Simulation summary

Calculations on TaNiGa in Cmcm with DFT-r2SCAN yield a largest atomic moment of 0.45 μB, a magnetisation of 0.24 T, a size of the spin polarisation at Fermi level of 30 % and a lead of parallel spins over the best other order of 5 meV per magnetic atom.

Calculations on Ga3BN4 in Cm with DFT-HSE06 yield a volume of 10 Å³ per atom.

With r2SCAN+U+rVV10, we obtain for TaV3O6 in R3 a bulk modulus of 194 GPa.

With r2SCAN, harmonic, we obtain for SiO2 in R-3c a lowest optical phonon at Γ (negative if imaginary) by r2SCAN of 84 cm⁻¹, a highest phonon at Γ without the LO shift by r2SCAN of 1215 cm⁻¹, a lowest phonon among the waves that double the cell (negative if imaginary) by r2SCAN of 79 cm⁻¹, a most imaginary phonon (negative, or 0 if there is none) by r2SCAN of 0 cm⁻¹, a top of the phonon spectrum by r2SCAN of 1257 cm⁻¹ and a mean phonon frequency by r2SCAN of 568 cm⁻¹. In experiments on SiO2 (rutile (stishovite), P42/mnm), the highest zone-centre phonon is 967 cm⁻¹ (Raman scattering).